[DFT (PBEsol)] zinc-blende SiGe in F-43m: cell volume per atom = 21.2 A^3/atom
[PET-OMat-S (machine-learned potential)] CoTi in No. 166: cell volume per atom = 13.2 A^3/atom
[r2SCAN meta-GGA] scandium aluminate in No. 161: cell volume per atom = 9.8 A^3/atom [lab value: ScAlO3 (Pnma): volume 9.30 Å³/atom (diffraction)]
[PET-OMat-S (machine-learned potential)] Ni3TaTi2Ge3 in No. 38: cell volume per atom = 14.1 A^3/atom
[DFT (PBE)] Ba3TiO5 in I4/mcm: cell volume per atom = 18.3 A^3/atom
[DFT (PBE)] InW in Pm-3m: cell volume per atom = 18.3 A^3/atom
[PBE+D3(BJ)] Pt3SSe5 in No. 157: cell volume per atom = 19.5 A^3/atom
[DFT (PBEsol)] B1 lead sulphide: cell volume per atom = 25.7 A^3/atom [lab value: volume 25.98 Å³/atom (200 K, diffraction)]
[DFT (PBE)] zinc-blende indium(III) arsenide in No. 216: cell volume per atom = 30.0 A^3/atom [lab value: volume 27.79 Å³/atom (diffraction)]
[MACE-MPA-0 (machine-learned potential)] Sn2CuAu in No. 58: cell volume per atom = 21.7 A^3/atom
[optB88-vdW] Au2PTe3I2 in No. 6: cell volume per atom = 29.7 A^3/atom
[PBE+D3(BJ)] Mg2SO in P4/mmm: cell volume per atom = 13.9 A^3/atom
[DFT-LDA] antiperovskite Ca3GeN: cell volume per atom = 20.7 A^3/atom [lab value: volume 21.53 Å³/atom (diffraction)]
[r2SCAN meta-GGA] nickel monosilicide in No. 59: cell volume per atom = 11.4 A^3/atom [lab value: NiSi (Pnma): volume 12.09 Å³/atom (diffraction)]
[rigid-ion Morse (force field)] MnLi2O2 in No. 164: cell volume per atom = 9.3 A^3/atom [lab value: volume 9.38 Å³/atom (diffraction)]
[PET-OMat-S (machine-learned potential)] Al2Ru4NbTi in No. 123: cell volume per atom = 14.5 A^3/atom
[DFT-LDA] Si2GeC in No. 115: cell volume per atom = 14.5 A^3/atom
[r2SCAN meta-GGA] LuCsS2 in No. 166: cell volume per atom = 27.8 A^3/atom
[r2SCAN meta-GGA] MoZn3N4 in No. 31: cell volume per atom = 12.1 A^3/atom [lab value: volume 12.33 Å³/atom (295 K, diffraction)]
[PET-OMat-S (machine-learned potential)] GaIn2AsSb2 in No. 8: cell volume per atom = 31.9 A^3/atom
[PET-MAD-S 1.6 (machine-learned potential)] InGaNAs in P3m1: cell volume per atom = 19.0 A^3/atom
[r2SCAN meta-GGA] Pb2SnS3 in P21/m: cell volume per atom = 26.1 A^3/atom
[PET-OMAD-S+D3(BJ) (machine-learned potential)] BiSbTe3 in C2/m: cell volume per atom = 30.6 A^3/atom
[r2SCAN meta-GGA] NaBiO2 in I41/amd: cell volume per atom = 14.7 A^3/atom [lab value: NaBiO2 (C2/c): volume 15.60 Å³/atom (diffraction)]